BaSbO₃ (space group Fm3̄m); DFT (r2SCAN); formation enthalpy: -2.20 eV per atom
Sr₂MgH₆ (space group P3̄m1); r²SCAN, harmonic; frequency of the lowest-lying optic mode at the Brillouin-zone centre (r²SCAN, imaginary taken as negative): -215 1/cm; frequency of the top phonon branch at Γ at the r2SCAN level, ignoring LO-TO splitting: 1322 1/cm; minimum r2SCAN phonon frequency at cell-doubling zone-boundary points (negative if imaginary): 80 1/cm; largest imaginary phonon frequency (r2SCAN, given as negative, 0 if none): -215 1/cm; upper limit of the r2SCAN phonon spectrum: 1332 1/cm
ErNiBi (space group F4̄3m); DFT (LDA); mass per unit volume: 11.72 g/cm3
Y2NiIn (space group Cmcm); DFT (r2SCAN); theoretical E_gap: 0.00 eV
CsTa₃Se₆ (space group P3̄1m); DFT-PBE; magnetization M: 0.00 μB per atom
Cu–0.09% Zr with a grain size of 200 nm and Σ5(310) grain boundaries; DFT-PBE; energy of segregation: -1.80 eV
O-bridged dimer H₃CO-Si-O-Si-Cl; VASP (PBE, half hole); O 1s core-level shift: -0.27 eV; Si 2p binding energy shift of the right atom: 1.70 eV
YRh₂Ge₂(001) (space group I4/mmm); PET-MAD; ETS for H₂ dissociation (relaxed and evaluated with an ML potential): 0.46 eV; MLIP energy of adjacent coadsorbed H₂ fragments (MLIP-relaxed structures): -0.46 eV
SnS, doped with 10^19.7 cm⁻³ Na, grown at 500 °C with anion share 1 and 10^−4 bar of hydrogen, annealed at 350 °C; VASP (PBEsol) (remark: hydrogen from H2 or its compound with the anion, whichever gives it the lower chemical potential); log₁₀(p/cm⁻³): 19.86; log₁₀ of the concentration of compensating charges in cm⁻³: 12.8; log10 of the solubility limit in cm⁻³: 20.48; dopant supersaturation: -0.279 eV
copper antimony disulfide (space group C2/m); DFT-PBE; cell volume per atom: 21.9 Å³ per atom; vs experimental value: CuSbS2 (Pnma): volume = 20.70 Å³/atom (diffraction)
SnSe:Na (30% SnS, [Na] = 10^18.57 cm⁻³, growth temperature 300 °C, anion share 1); VASP (PBEsol with hybrid band edges) (remark: in holes, at the solubility limit); log₁₀(doping limit/cm⁻³): 19.51
arsenic-doped ZnTe with a dopant concentration of 10^16 cm⁻³, annealed at 500 °C after growth at 1000 °C, an anion share of 1 and a hydrogen partial pressure of 10^−1 bar; VASP (PBEsol) (remark: in holes, at the solubility limit); log₁₀(doping limit/cm⁻³): 19.58
rhodium oxyhydroxide (space group R3̄m); r²SCAN+rVV10; magnetization M: 0.00 μB per atom
L10 NiZn (space group P4/mmm), (101) surface, no spin; DFT-PBE; vacuum work function: 4.76 eV
Zn3Be2Te5 (space group C2); hybrid DFT (HSE06); theoretical E_gap: 2.79 eV; vs experimental value: Zn3Be2Te5 (alloy, F-43m): smallest direct gap = 2.97 eV (film, doped, 295 K, optical absorption edge)
tetragonal lead tin fluoride; DFT (r2SCAN); cell volume per atom: 16.3 Å³ per atom
YCoSi₂ (space group Cmcm); DFT (r2SCAN); magnetization M: 0.00 μB per atom
Rb₂PdTe₂ (space group Immm); r²SCAN+rVV10; formation enthalpy: -0.94 eV per atom
LiAg2PO4 (space group I-4); DFT (r2SCAN); magnetization M: 0.00 μB per atom
Sr₂CrNpO₆ (space group I4/m); r²SCAN+U; magnetization M: 0.00 μB per atom
RbY₂F₇ (space group Cmmm); DFT (r2SCAN); cell volume per atom: 17.2 Å³ per atom
CsTi₂Se₃S (space group R3̄m); DFT-PBE; magnetization M: 0.00 μB per atom
CaGaN (space group P4/nmm), neutral N vacancy; r²SCAN+rVV10; total magnetic moment change ΔM upon vacancy formation: 0.00 Bohr magnetons
Rb₂GeS₃ (space group C2/m); r²SCAN+rVV10; formation enthalpy: -1.12 eV per atom